According to HSE06, changed by as much as spin-orbit coupling changes PBE's, PbThF₈ in P1̄, No. 2 (gap: HSE06, wavelength: 589, thickness: 500) has a calculated band gap with spin-orbit coupling of 4.88 eV.
According to r2SCAN, TiTaMoB₆ in R3m, No. 160 has a volume of 9 Å³/atom.
At the PBE level, Th2GeS in P4/nmm shows a volume of 26 Å³/atom.
According to HSE06, NaLi3H4 in Pm-3m has a calculated band gap of 4.5 eV.
At the r2SCAN+rVV10 level, KCoO₂ in P4/nmm, No. 129 shows a largest atomic moment of 2.58 μB and a magnetisation of 0.00 T.
According to our DFT code (PBE-D4), ATS-type SiO2 at 380 K and 8 bar (5% Cl2 in N2, emptied to 0.02 bar) has a working capacity of 1.07 mmol/g.
According to LDA, LaNiGaGe in Cmcm has a volume of 18 Å³/atom.
According to VASP (PBE), 3C-SiC:NV⁻ (Ge cap, Sn side, Sn back, strain (0, +2, +2)%) has a zero-field splitting D of 1709 MHz, a rhombic splitting E of 57.1 MHz, a contact coupling a of ¹³C at C1 of 102 MHz and a dipolar coupling b of ¹³C at C1 of 18.1 MHz.
At the DFT code (PBE, frozen lattice) level, Cd displaced from its lattice site in GaP at +1% strain shows a displacement threshold of 8.72 eV, a least electron energy that displaces of 336 keV, an energy of the Frenkel pair of 6.91 eV and a barrier against return of 1.81 eV.
According to r2SCAN (on a learned potential's structures, which DFT didn't relax again where its forces were small, with any size correction from that potential's own relaxations), zinc cobaltite in Fd3̄m, No. 227 (ion: Zn, by: vacancy, directions: 3) has a migration barrier for Zn by vacancies in all three directions of 0.60 eV.
According to PBEsol, Si(111) terminated with 2/3 I and 1/3 H has a grafting energy of -0.440 eV per site.
According to our DFT code (PBEsol), InP: InP with 1 Mg, 1 P and 1 Zn added, and 2 In removed, in charge state −1, structure e15525 has an energy from the start of -0.09 eV.
According to our DFT code (LDA), lead in copper at −0.5 GPa and 400 °C (remark: positive pressure is hydrostatic tension) has a solute's relaxation volume of 13.6 Å³, an attempt frequency of 2.23 THz, an activation energy of the solute's diffusion of 1.58 eV and a log10 of the solute's D in cm²/s of -13.90.
At the an estimate of Eu²⁺'s light (r2SCAN+U ΔSCF and a learned potential's force constants) level, NaBaThF7 in P21/m shows an estimated Stokes shift of Eu²⁺ of 0.27 eV and an estimated width of Eu²⁺'s emission band at 300 K of 210 meV.
At the PBE level, the (001) surface of BaIr₆B₂ in P4/mmm, No. 123 (alternate slab termination) shows a surface energy of 1.1 J/m2.
At the r2SCAN level, MgCuZn in Imma, No. 74 shows a formation energy of -0.2 eV/atom.
According to HSE (33% exact exchange), SnSe:Na ([Na] = 10^19.83 cm⁻³, growth temperature 700 °C, anion share 1) has an acceptor level of 0.00300 eV.
According to our DFT code (LDA), AlSb on AlGa3Sb4 at +0% strain, cation first (remark: positive if it keeps its carrier in the second material) has a valence band offset of 0.271 eV and a conduction band offset of 0.709 eV.
According to r2SCAN+rVV10, BaCuAs in P6₃/mmc, No. 194 has a net magnetic moment of 0.0 μB/atom.
According to r2SCAN+rVV10, KCuSc₂Te₄ in R3m, No. 160 has a formation energy of -1.2 eV/atom.
According to r2SCAN+rVV10, the (011̄1) surface of CoAuSn₂ in P3̄m1, No. 164 (ISPIN = 1) has a work function of 4.6 eV.
At the band alignment in G0W0 (on r2SCAN's bands) level, the (10-10) surface of CsAs4O6I in P6/mmm shows an ionisation energy by G0W0 of 7.59 eV and an electron affinity by G0W0 of 3.11 eV.
Measurements on CuSn (P63/mmc) find a volume of 19.33 Å³/atom (diffraction). According to r2SCAN, NiAs-type CuSn in P6₃/mmc, No. 194 has a volume of 19 Å³/atom.
At the HSE06 level, ordered CsI₀.₅Br₀.₅ in Pmma, No. 51 shows a calculated band gap of 4.9 eV.